DFT results

PET-OMAD-S (machine-learned potential) run on NaTl-type NaIn finished: V/N = 24.4 Å³ per atom; vs measured: volume 24.63 Å³/atom (diffraction)
DFT-PBE run on (11-20) rhombohedral ZrNbBSi surface (space group R3m, no. 160), t_film = 5.1 Å finished: surface energy = 2.32 J m⁻²
DFT-PBE run on HfTaO4 (space group R-3m), (11-20) surface, 3.5 Å film finished: surface energy = 0.70 J m⁻²
DFT-HSE06 run on HfSnN2Cl2, 2D sheet finished: calculated energy gap = 2.67 eV
DFT-PBEsol run on Ge2N2O (space group Cmc21), (010) surface, 11.6 Å film finished: E_vac − E_VBM = 6.66 eV
SevenNet-l3i5 (machine-learned potential) run on rhombohedral PtBiSb (space group R3, no. 146) finished: bulk modulus K = 90 GPa
DFT-PBEsol run on In2Al2N3As (space group Cm) finished: V/N = 15.3 Å³ per atom
DFT (LDA) run on (1 1 0) cubic RuTi surface (space group Pm-3m, no. 221), t_film = 12.8 Å finished: surface energy = 3.00 J m⁻²
DFT-PBEsol run on monoclinic InGa3O6 (space group Cm, no. 8), nitrogen incorporated on the oxygen sublattice (N_O) (site 1 of 6), 16.7% N-doped finished: total magnetization of the cell = 1 μ_B, largest on-site spin moment = 0.549 μ_B
DFT-PBEsol run on SnSe, (110) film, about 11 Å thick, with S for the outermost Se finished: mean nearest-neighbor separation = 2.806 Å, thickness between the outermost atoms = 8.115 Å, distance from a substituted site to the nearest host atom in the film = 2.707 Å
DFT-PBE run on (0 1 0) orthorhombic HfTiN surface (space group Cmmm, no. 65), t_film = 11.3 Å finished: mean nearest-neighbor separation = 2.135 Å, z_max − z_min of the slab's atomic positions = 10.41 Å, closest atom–atom distance = 2.090 Å
DFT-PBE run on Pd5NiTe6 (space group P-3m1) finished: electronic density of states near the Fermi level (within about 0.4 eV) = 0.579 states/eV per atom
DFT (LDA) run on rhombohedral Si9C8N (space group R3m, no. 160), distant dopant pair finished: lattice constant a = 9.147 Å, lattice parameter c = 14.98 Å, shortest N–N distance = 5.000 Å
optB88-vdW run on rhombohedral alite (Ca3SiO5), nitrogen incorporated on the oxygen sublattice (N_O) (site 1 of 9), 1 out of 15 finished: total magnetization of the cell = 1.001 μ_B, largest on-site spin moment = 0.425 μ_B
SevenNet-l3i5 (machine-learned potential) run on trigonal HfNb2CN2 (space group P-3m1, no. 164), oxygen incorporated on the carbon sublattice (O_C), 1 out of 4 finished: substitution energy = -1.46 eV
MACE-MPA-0 (machine-learned potential) run on monoclinic AlTaO4 (space group C2/m, no. 12) finished: Voigt–Reuss–Hill shear modulus = 76.69 GPa, E_VRH = 200.3 GPa, Poisson's ratio from the Hill-averaged bulk and shear moduli = 0.306, longitudinal wave velocity of the polycrystalline aggregate = 6.668 km/s, transverse wave speed c_T in a polycrystalline solid = 3.525 km/s, Θ_D (elastic) = 509.7 K
DFT-PBEsol run on Na6LiAgS4 (space group P-1), neutral S vacancy (next to 1 Li), 24-atom cell, from the pure elements finished: defect formation energy = 3.92 eV
LAK run on C15 SrIr2 (remark: doubtful: the average over energy may be far from the value at the Fermi level itself, and can even change the other way) finished: electronic density of states near the Fermi level (within about 0.4 eV) = 0.890 states/eV per atom
DFT-PBEsol run on AlSb (space group F-43m), (110) surface, 10.9 Å film finished: E_vac − E_VBM = 4.87 eV; vs measured: ionisation energy 5.22 eV ((110) face)
DFT (LDA) run on zinc-blende InP (space group F-43m), (110) surface, 10.5 Å film finished: CBM depth below vacuum = 4.46 eV; vs measured: electron affinity 4.38 eV (single crystal, (110) face, photoelectric threshold minus gap)
DFT-PBE run on monoclinic Na2CoSnO4 (space group C2/m, no. 12), neutral oxygen-site vacancy (V_O) (next to 2 Co, 3 Na and 1 Sn), supercell size: 32 atoms finished: mean outward NN displacement Δr around the defect = 0.034 Å, largest atomic shift in the host crystal = 0.223 Å
DFT-PBEsol run on rhombohedral CdS (space group R3m, no. 160), neutral sulfur-site vacancy (V_S), 32-atom supercell at -0.75% (111) epitaxial strain finished: calculated largest spacing between adjacent energy levels near the Fermi level = 1.742 eV, calculated HOMO-LUMO energy gap ΔE_HL = 1.742 eV; vs measured: undoped CdS (phase not stated): band gap 2.42 eV (direct, bulk)
PET-OMat-S (machine-learned potential) run on trigonal LiIn2 (space group P-3m1, no. 164) finished: formation energy from the elements = -0.19 eV per atom
LAK run on fcc Ag finished: electronic density of states near the Fermi level (within about 0.4 eV) = 0.295 states/eV per atom
DFT-PBEsol run on KPb2 (space group Fd-3m), neutral K vacancy, 24-atom cell finished: electronic density of states near the Fermi level (within about 0.4 eV) = 0.417 states/eV per atom
DFT-PBE run on (11-20) wurtzite InN surface (space group P63mc, no. 186), t_film = 7.1 Å finished: E_vac − E_VBM = 5.33 eV
DFT-r2SCAN run on (10-10) wurtzite ZnO surface (space group P63mc, no. 186), t_film = 11.2 Å (remark: doubtful: it includes the strain energy of another functional's geometry) finished: surface energy = 1.12 J m⁻²
PET-OMat-S (machine-learned potential) run on orthorhombic Ti2CoNiSi2 (space group Pmn21, no. 31) finished: formation energy from the elements = -0.82 eV per atom
rVV10 run on (0 0 1) anti-rutile Ti2N surface, t_film = 7.5 Å finished: work function Φ = 3.56 eV
DFT-r2SCAN run on cubic Si4Ge3C (space group P-43m, no. 215) finished: formation energy from the elements = 0.21 eV per atom
DFT-PBEsol run on orthorhombic MgZnSc2Al2O8 (space group Imm2, no. 44) finished: formation energy referenced to the F-43m phases of MgZnAl4O8 and MgZnSc4O8 = 48.16 meV per atom
GLLB-SC run on trigonal Sn4SeS7 (space group P3m1, no. 156) finished: m_h* (harmonic average over directions) = 0.922 m0